formula; symmetry; system; method; remark; maximum zone-center phonon frequency (no LO-TO splitting) [cm-1]; observed
CdHgSTe; Pmm2; -; Stillinger-Weber (force field); without LO-TO splitting; 367; -
D022 NbPd3; I4/mmm; -1% biaxial strain in the (110) plane; HSE06; without LO-TO splitting; 227; -
V₅Si; Cmmm; -; r2SCAN; without LO-TO splitting; 397; -
SiC; Imm2; at 10 GPa; MEAM (force field); without LO-TO splitting; 1271; SiC (3-layer polytype, F-43m) at ambient pressure: highest zone-centre phonon = 795 cm⁻¹ (Raman)